{"compound": "Co3PtPd", "space_group": "R3m, no. 160", "method": "EAM (force field)", "atomic volume [Å³ per atom]": 12.7}
{"compound": "MgNiSi", "space_group": "Pnma, no. 62", "method": "PBEsol", "atomic volume [Å³ per atom]": 14.0}
{"compound": "Na4Zn2TiSnS2Se6", "space_group": "Cm", "method": "MACE-MPA-0+D3(BJ) (machine-learned potential)", "atomic volume [Å³ per atom]": 24.1}
{"compound": "Ti4Co3Ni", "space_group": "Amm2, no. 38", "method": "r2SCAN", "atomic volume [Å³ per atom]": 13.2}
{"compound": "NbW4Mo5", "space_group": "P4/mmm, no. 123", "method": "PBEsol", "atomic volume [Å³ per atom]": 15.7}
{"compound": "Ba2Ag2SeTeF2", "space_group": "P4mm", "method": "HSE06", "atomic volume [Å³ per atom]": 23.9}
{"compound": "NiCo2Ge2", "space_group": "P-6m2, no. 187", "method": "r2SCAN", "remark": "not the ground state", "atomic volume [Å³ per atom]": 12.8}
{"compound": "Ba3Al2O6", "space_group": "I4/mmm, no. 139", "method": "PBEsol", "atomic volume [Å³ per atom]": 14.5}
{"compound": "MnBiSe2Br", "space_group": "Pnma", "method": "r2SCAN", "remark": "not the ground state", "atomic volume [Å³ per atom]": 26.3}
{"compound": "Zr2CoPt", "space_group": "Pmc21, no. 26", "method": "SG4", "atomic volume [Å³ per atom]": 17.3}
{"compound": "Ta8BP3", "space_group": "P422, no. 89", "method": "PET-MAD-S 1.6 (machine-learned potential)", "atomic volume [Å³ per atom]": 14.8}
{"compound": "Rb2PtC6N6", "space_group": "P-31m, no. 162", "method": "PBEsol", "atomic volume [Å³ per atom]": 23.2}
{"compound": "common salt", "measured": "volume 22.43 Å³/atom (298 K, diffraction)", "method": "PET-OMAD-S (machine-learned potential)", "atomic volume [Å³ per atom]": 22.1}
{"compound": "Sc2SbSe", "space_group": "Pnma, no. 62", "method": "SevenNet-0 (machine-learned potential)", "atomic volume [Å³ per atom]": 24.0}
{"compound": "Sc2Ni3Ge2", "space_group": "Cm, no. 8", "method": "BEEF-vdW", "atomic volume [Å³ per atom]": 15.2}
{"compound": "FeRhS4", "space_group": "P21/c", "method": "PET-OMat-S (machine-learned potential)", "atomic volume [Å³ per atom]": 14.4}
{"compound": "Rh5Sn", "space_group": "C2/m, no. 12", "method": "PBEsol", "atomic volume [Å³ per atom]": 14.5}
{"compound": "ZnSbI", "space_group": "P21/m, no. 11", "method": "PBEsol+D3", "atomic volume [Å³ per atom]": 32.6}
{"compound": "RuFeP4", "space_group": "P2/m, no. 10", "method": "PBEsol", "atomic volume [Å³ per atom]": 13.3}
{"compound": "Ti4PdCu", "space_group": "P2/m, no. 10", "method": "r2SCAN", "atomic volume [Å³ per atom]": 15.7}
{"compound": "CuAgZnSnS4", "space_group": "P21, no. 4", "method": "r²SCAN+SOC", "atomic volume [Å³ per atom]": 21.4}
{"compound": "Co2Pt4Ni3", "space_group": "C2/m, no. 12", "method": "PBEsol", "atomic volume [Å³ per atom]": 12.7}
{"compound": "Pd4Ag2Au", "space_group": "C2, no. 5", "method": "EAM (force field)", "atomic volume [Å³ per atom]": 15.6}
{"compound": "ordered AlP0.2Sb0.8", "space_group": "R3m, no. 160", "method": "r2SCAN", "atomic volume [Å³ per atom]": 27.6}